A boron dopant on a germanium site in C6 Ge2 Si1 Sn3 [No. 8] (1 in 6) was studied in rSCAN, where its theoretical widest gap near the Fermi level equals 1.380 eV and its theoretical gap between filled and empty levels equals 0.000 eV.
A neutral cadmium-on-zinc antisite defect in ordered Cd₀.₂₅Zn₀.₇₅S [No. 215] (32-atom cell) was studied in PBE0@PBE, where its theoretical widest gap near the Fermi level equals 3.415 eV and its theoretical gap between filled and empty levels equals 3.415 eV. Experiment gives Cd0.25Zn0.75S (alloy, P63mc) a band gap of 3.2 eV (film, optical absorption).
ordered Ge₀.₅Si₂.₅N₄ [No. 82] was studied in HSE06, where its theoretical widest gap near the Fermi level equals 5.318 eV and its theoretical gap between filled and empty levels equals 5.318 eV.
Within r2SCAN+D3(BJ), 1T-SnSe₂ is found to have a theoretical widest gap near the Fermi level of 0.923 eV and a theoretical gap between filled and empty levels of 0.923 eV. In experiments on it, the band gap is 1.0 eV (CdI2 type (C6), indirect).
Within PBE, neutral interstitial fluorine in potassium titanium fluoride K₂TiF₆ [No. 164] (27-atom cell) is found to have a theoretical widest gap near the Fermi level of 3.662 eV and a theoretical gap between filled and empty levels of 0.911 eV.
Within LDA, an aluminum dopant on a zinc site in manganese zinc sulfide MnZnS₂ [No. 8] (1 in 8) is found to have a theoretical widest gap near the Fermi level of 0.771 eV and a theoretical gap between filled and empty levels of 0.000 eV.
Within PBE, a neutral boron monovacancy (next to 3 N and 1 P) in B2 N1 P1 [No. 160] (28-atom cell) is found to have a theoretical widest gap near the Fermi level of 0.327 eV and a theoretical gap between filled and empty levels of 0.000 eV.
A neutral silicon monovacancy in ordered Sn₀.₂₅Ge₀.₂₅Si₀.₅O₂ [No. 12] (36-atom cell) was studied in r2SCAN, where its theoretical widest gap near the Fermi level equals 2.829 eV and its theoretical gap between filled and empty levels equals 0.000 eV.
A carbon dopant on a nitrogen site (4-fold site) in Al1 B1 N2 [No. 6] (1 in 16) was studied in r2SCAN, where its theoretical widest gap near the Fermi level equals 0.796 eV and its theoretical gap between filled and empty levels equals 0.796 eV.
Within PBE+D3(BJ), a chlorine dopant on a sulfur site (site 1 of 4) in ordered In₀.₇₅Ga₀.₂₅S [No. 156] (6.25% Cl) is found to have a theoretical widest gap near the Fermi level of 0.817 eV and a theoretical gap between filled and empty levels of 0.000 eV.
SiO2 [P1] was studied in revPBE, where its theoretical widest gap near the Fermi level equals 6.217 eV and its theoretical gap between filled and empty levels equals 6.217 eV. As measured, SiO2 (α-quartz, P3121) has a band gap of 8.9 eV.
Within PBEsol, an antimony dopant on an arsenic site (site 2 of 4) in gallium aluminum arsenide GaAl₅As₆ [No. 25] (1 in 12) is found to have a theoretical widest gap near the Fermi level of 1.048 eV and a theoretical gap between filled and empty levels of 1.048 eV.